Calculated properties

W2MoTe4Se2, sheet | PBEsol (remark: doubtful) | me* 0.50 m0
TiTaV₂O₈ in P2/m, No. 10 | PBEsol | enthalpy of formation -2.7 eV atom⁻¹
Al3NO3 in R-3m, C substituting for N, 1 in 4 | PBEsol (remark: doubtful) | calculated largest Eg near the Fermi energy 2.104 eV
SnSi₉Ge₂ in Fmm2, No. 42 | PET-MAD-S 1.6 (machine-learned potential) | bulk elastic modulus 74 GPa
ilmenite MgTiO₃ (0001) surface, 9.2 Å film | r2SCAN+rVV10 | calculated smallest valence-to-conduction band gap at the same k-point 4.144 eV [measured: bulk MgTiO3 (R-3): band gap 3.7 eV (298 K)]
TaVH in Cm, No. 8, Nb_Ta defect (3-fold site), 12.5% Nb | WC | DOS near EF (about ±0.4 eV) 0.612 states/eV per atom
3R-NbSe₂, sheet, 4 layers | LDA (remark: doubtful: the k-mesh, or the interpolation on it, may be too coarse) | DOS near EF (about ±0.2 eV) 0.882 states/eV per atom
rutile TiO₂ (100) surface in P4₂/mnm, No. 136, 4.6 Å film | r2SCAN+rVV10 | valence band maximum below the vacuum level 8.3 eV [measured: TiO2 (P42/mnm): ionisation energy 8 eV ((110) face)]
WRuIr₂O₈ in Cmmm, No. 65 | LAK | DOS near EF (about ±0.4 eV) 0.287 states/eV per atom
α-GeTe | PBE0@PBE | calculated bandgap 1.1 eV [measured: optical gap 0.5 eV]
PbLi₂Sn (110) surface in Fm3̄m, No. 225, 7.4 Å film | PET-OMat-S (machine-learned potential) | specific surface energy 0.5 J/m^2
BaTiNi₂Sb₂ in R3m, No. 160 | PBEsol | unit-cell parameter a 4.258 Å | unit-cell parameter c 25.14 Å | density 6.892 g/cm3 | mean distance to the closest neighbouring atom 2.553 Å | min. internuclear distance 2.264 Å
otavite (CdCO₃) | PBEsol | calculated bandgap 2.8 eV
ordered ZnSn₀.₅Ge₀.₅O₃ in R3, No. 146, In_Ge defect, 1 in 4 | PBE | unit-cell parameter a 5.255 Å | unit-cell parameter c 13.99 Å | average nearest-neighbor distance at the 6-coordinate dopant site 2.156 Å | volume change per atom 2.900 %
NaCl-type BaS | PBE | bulk elastic modulus 42 GPa [measured: bulk modulus 55.1 GPa (high-pressure X-ray diffraction)]
ordered Hf₀.₂₅Zr₀.₇₅ (0001) surface in P6₃/mmc, No. 194, 7.6 Å film | revPBE (remark: doubtful: it includes the strain energy of another functional's geometry) | specific surface energy 1.6 J/m^2
FeB-type TiSi (001) surface in Pnma, No. 62, 9.9 Å film | PBE (remark: doubtful: it includes the strain energy of another functional's geometry) | specific surface energy 2.4 J/m^2
CaMgTe2 in P3m1, neutral Ca-on-Mg antisite, under +1.2% of biaxial strain in the (0001) plane, 36-atom cell, from the pure elements | MACE-MPA-0 (machine-learned potential) | E_f -1.1 eV
Cu3Au-type PtNi₃ | PBEsol | unit-cell parameter a 3.599 Å | density 13.22 g/cm3 | mean distance to the closest neighbouring atom 2.545 Å | min. internuclear distance 2.545 Å [measured: a = 3.646 Å (295 K)]
In₅AlSb₆ in Pmm2, No. 25 | PBE | calculated gap between the highest occupied and lowest unoccupied levels 0.018 eV
ordered In₀.₅Ga₀.₅Sb in P3m1, No. 156, Te_Sb defect (next to 3 Ga and 1 In), 25% Te | PBEsol | calculated gap between the highest occupied and lowest unoccupied levels 0.000 eV
BaSrTi2O6 in Fm-3m | HSE06 (remark: doubtful: it includes the strain energy of another functional's geometry) | E_mix (ref. SrTiO₃ and BaTiO₃, both I4/mcm) 6.553 meV per atom
delta-WN (112̄0) surface, 5.7 Å film | rev-vdW-DF2 | E_vac − EF 4.7 eV [measured: WN (phase not stated): work function 5 eV]
CsGaTeS in Cc, No. 9 | PBE | enthalpy of formation -0.9 eV atom⁻¹